First-principles data

Formula, Symmetry, System, Functional, Remark, Result, experimental value
zirconium orthogermanate, #88, "(001) biaxial strain, ε = +4.5%", rigid-ion Morse (force field), -, volume 11.2 Å³/atom, unstrained ZrGeO4 (I41/a): volume = 10.41 Å³/atom (diffraction)
cesium sodium rhodium chloride CsNa2RhCl6, #148, at 8 GPa, PBEsol, without LO-TO splitting, top optical phonon 365 cm-1, -
aluminum tin telluride Al2SnTe, #122, -, GAM, -, elastic constant C33 59.01 GPa; elastic constant C44 27.46 GPa; Poisson's ratio (Hill average) 0.241; longitudinal speed of sound in a polycrystal 4.145 km/s; transverse speed of sound in a polycrystal 2.420 km/s; elastic Debye temperature 250.6 K, -
Nb-Co-Cu-Al compound NbCoCuAl, #216, -, r2SCAN, -, lattice constant a 5.968 Å; density 7.574 g/cm³; mean distance to the nearest neighbour 2.584 Å, -